[r²SCAN+U] sodium titanium chloride NaTi₂Cl₆ (space group No. 12) (remark: the magnetic order is undecided): maximum local magnetic moment = 1.20 Bohr magnetons, spontaneous magnetization = 0.16 T, FM stabilisation energy against the most favourable competing order = 0.0 meV per magnetic atom
[r2SCAN] gamma′-Co₃Nb: maximum local magnetic moment = 0.85 Bohr magnetons, spontaneous magnetization = 0.44 T, absolute DOS spin polarization at EF = 91 %, FM stabilisation energy against the most favourable competing order = 24.2 meV per magnetic atom; vs observed: Co3Nb (C15, Fd-3m): saturation moment per atom 0.128 μB
[r²SCAN+rVV10] intermetallic Ba₇Ag₂Bi (space group No. 36): maximum local magnetic moment = 0.10 Bohr magnetons, spontaneous magnetization = 0.00 T, absolute DOS spin polarization at EF = 0.00 %, FM stabilisation energy against the most favourable competing order = -29 meV per magnetic atom
[r2SCAN] Pb3InRu4O14 (space group C2): maximum local magnetic moment = 1.02 Bohr magnetons, spontaneous magnetization = 0.00 T, absolute DOS spin polarization at EF = 0.00 %
[r²SCAN+rVV10] strontium beryllium silicide Sr₂BeSi (space group No. 194) (remark: the magnetic order is undecided): maximum local magnetic moment = 0.06 Bohr magnetons, spontaneous magnetization = 0.02 T, absolute DOS spin polarization at EF = 9 %
[r2SCAN] copper vanadium oxide CuV₂O₆ (space group No. 60): maximum local magnetic moment = 0.66 Bohr magnetons, spontaneous magnetization = 0.00 T, FM stabilisation energy against the most favourable competing order = -6 meV per magnetic atom; vs observed: CuV2O6 (triclinic, P-1): ordered moment 0.7 μB (for Cu, 0 K, powder neutron diffraction with NMR extrapolation)
[r2SCAN] Ti2BO (space group Cmcm) (remark: the magnetic order is undecided): maximum local magnetic moment = 0.30 Bohr magnetons, spontaneous magnetization = 0.00 T, absolute DOS spin polarization at EF = 0.00 %, FM stabilisation energy against the most favourable competing order = -1 meV per magnetic atom
[r²SCAN+rVV10] aluminum vanadium oxide AlV₂O₅ (space group No. 63): maximum local magnetic moment = 1.11 Bohr magnetons, spontaneous magnetization = 0.00 T, FM stabilisation energy against the most favourable competing order = -7.2 meV per magnetic atom
[r2SCAN] sodium tungsten nitride NaWN₂ (space group No. 194) (remark: the magnetic order is undecided): maximum local magnetic moment = 0.20 Bohr magnetons, spontaneous magnetization = 0.00 T, absolute DOS spin polarization at EF = 0.00 %, FM stabilisation energy against the most favourable competing order = 0.0 meV per magnetic atom
[r2SCAN] cesium lanthanum rhodium arsenide CsLaRh₄As₄ (space group No. 123) (remark: the magnetic order is undecided): maximum local magnetic moment = 0.09 Bohr magnetons, spontaneous magnetization = 0.02 T, absolute DOS spin polarization at EF = 31 %
[r2SCAN] copper vanadium oxide CuV₄O₁₀ (space group No. 12) (remark: the magnetic order is undecided): maximum local magnetic moment = 0.28 Bohr magnetons, spontaneous magnetization = 0.00 T, absolute DOS spin polarization at EF = 0.00 %, FM stabilisation energy against the most favourable competing order = -1 meV per magnetic atom
[r2SCAN] K3BaTcSb3F24 (space group Pmm2) (remark: the magnetic order is undecided): maximum local magnetic moment = 1.71 Bohr magnetons, spontaneous magnetization = 0.07 T, FM stabilisation energy against the most favourable competing order = -1 meV per magnetic atom
[r²SCAN+rVV10] Bi₁₉Ca₂Mg₂₀Na₁₈Rh (space group No. 75) (remark: the magnetic order is undecided): maximum local magnetic moment = 0.14 Bohr magnetons, spontaneous magnetization = 0.01 T, absolute DOS spin polarization at EF = 96 %
[r2SCAN] Th2Fe2Cl (space group P63/mmc) (remark: the magnetic order is undecided): maximum local magnetic moment = 2.21 Bohr magnetons, spontaneous magnetization = 0.00 T, absolute DOS spin polarization at EF = 0.00 %, FM stabilisation energy against the most favourable competing order = -1 meV per magnetic atom
[r2SCAN] yttrium nickel silicide YNi₁₁Si (space group No. 12): maximum local magnetic moment = 0.65 Bohr magnetons, spontaneous magnetization = 0.39 T, absolute DOS spin polarization at EF = 62 %, FM stabilisation energy against the most favourable competing order = 20 meV per magnetic atom
[r2SCAN] titanium molybdenum nitride Ti₄MoN₆ (space group No. 12) (remark: the magnetic order is undecided): maximum local magnetic moment = 0.09 Bohr magnetons, spontaneous magnetization = 0.02 T, absolute DOS spin polarization at EF = 2 %, FM stabilisation energy against the most favourable competing order = 0.0 meV per magnetic atom